At the HSE06 fit to orders, Monte Carlo level, Ba<sub>3</sub>FeO<sub>7</sub>Sb (space group Cmcm) (transition: Néel) shows a T_N (HSE06, fit to magnetic configurations) of 27 K.
At the DFT (r2SCAN) level, LiSbS2 (space group C2/c) shows a formation energy per atom of -0.8 eV per atom.
According to r2SCAN+rVV10, O<sub>8</sub>Sr<sub>3</sub>V<sub>2</sub>(0001) (space group R-3m) has a surface formation energy of 1.0 J m-2.
At the DFT (r2SCAN) level, C<sub>3</sub>Hf<sub>4</sub>O (space group Cmmm) shows an incompressibility of 242 GPa.
At the DFT (r2SCAN) level, CaBeSi2As4 (space group I-4) shows a total magnetic moment per atom of 0.0 μB per atom.
At the PBEsol+DMFT at 600 K level, Ba<sub>2</sub>CoGe<sub>2</sub>O<sub>7</sub> (space group P-42<sub>1</sub>m) shows a share of the density of states projected onto magnetic ions at the poorer edge of that gap of 12 %.
According to DFT (r2SCAN), AsCoS (space group Pmn2<sub>1</sub>) has an atomic volume of 15 Å3/atom. As measured, AsCoS (Pca21) has a volume of 14.49 Å³/atom (diffraction).
According to DFT (r2SCAN), the (111) surface of B33 HfNi (space group Cmcm) (no spin) has a work function φ of 4.1 eV.